DFT results

Calculations on intermetallic Mg4CuGa (I422) ((110) biaxial strain, ε = +2.4%) with r2SCAN meta-GGA yield a cell volume per atom of 19.5 Å^3/atom.
With HSE06 hybrid DFT, we obtain for copper gallium aluminum sulfide (Cu2GaAlS4) (Fmm2) a cell volume per atom of 18.7 Å^3/atom.
With DFT (PBEsol), we obtain for intermetallic Cr2NiCu (P4/mmm) a cell volume per atom of 11.1 Å^3/atom.
With HSE06+D3, we obtain for AsOF (Cc) (2 GPa) a cell volume per atom of 15.3 Å^3/atom.
With DFT (PBEsol), we obtain for titanium telluride (Ti3Te4) (R-3) ((0001) biaxial strain, ε = +2%) a cell volume per atom of 27.3 Å^3/atom.
Calculations on AgPbSeF (P4/nmm) (-1% biaxial strain in the (001) plane) with PET-OMAD-S (machine-learned potential) yield a cell volume per atom of 19.4 Å^3/atom.
With DFT (PBEsol), we obtain for Sc3VCo4 (P4/mmm) a cell volume per atom of 13.8 Å^3/atom.
Calculations on C4H5N2O3P (P21/c) (1 GPa) with r2SCAN+D3(BJ) yield a cell volume per atom of 9.5 Å^3/atom. As measured, C4H5N2O3P (P21/c) at ambient pressure has a volume of 10.90 Å³/atom (293 K, diffraction).
Calculations on intermetallic Zr12In2SnBi (Fm-3) with r2SCAN meta-GGA yield a cell volume per atom of 22.7 Å^3/atom.
Calculations on scandium zirconium manganese antimonide (Sc3Zr3MnSb2) (P-62m) (3 GPa) with PET-OMat-S (machine-learned potential) yield a cell volume per atom of 21.2 Å^3/atom.
Calculations on tantalum gallium phosphide (Ta8GaP3) (P422) with r2SCAN meta-GGA yield a cell volume per atom of 15.8 Å^3/atom.
With r2SCAN meta-GGA, we obtain for half-Heusler ZrIrAs a cell volume per atom of 19.1 Å^3/atom.
With HSE06+D3(BJ), we obtain for C42H24N16S2 (P-1) a cell volume per atom of 11.3 Å^3/atom.
With DFT (PBEsol), we obtain for Na2Ta2Se3S (P3m1) ((0001) biaxial strain, ε = -2%) a cell volume per atom of 18.7 Å^3/atom.
With mBEEF, we obtain for SrBiFeNbO6 (R3) a cell volume per atom of 13.6 Å^3/atom.
Calculations on W4MoN5 (P-6m2) (-0.5% biaxial strain in the (11-20) plane) with DFT (PBEsol) yield a cell volume per atom of 10.0 Å^3/atom.
Calculations on intermetallic LaGa (Pm-3m) with vdW-DF3-opt2 yield a cell volume per atom of 26.2 Å^3/atom.
Calculations on Bi8SeS5 (C2/m) with r2SCAN+D3(BJ) yield a cell volume per atom of 28.8 Å^3/atom.
With PET-OMat-S (machine-learned potential), we obtain for VPt2Ge (I4/mmm) (remark: not the ground state) a cell volume per atom of 15.0 Å^3/atom.
With HSE03, we obtain for Ti2TaC (P63/mmc) (at 10 GPa) a cell volume per atom of 13.5 Å^3/atom.
Calculations on L12 ZrPt3 with DFT-LDA yield a cell volume per atom of 15.8 Å^3/atom. Measurements on it find a volume of 15.88 Å³/atom (diffraction).
With PET-OMat-S (machine-learned potential), we obtain for Zr2N2Te (Immm) (+1% biaxial strain in the (001) plane) a cell volume per atom of 20.1 Å^3/atom.
Calculations on indium gallium arsenide (InGaAs2) (P3m1) with vdW-DF2 yield a cell volume per atom of 29.3 Å^3/atom.
With PET-OMat-S (machine-learned potential), we obtain for intermetallic NiAl4 (I4/m) ((001) biaxial strain, ε = +1.2%) a cell volume per atom of 14.7 Å^3/atom.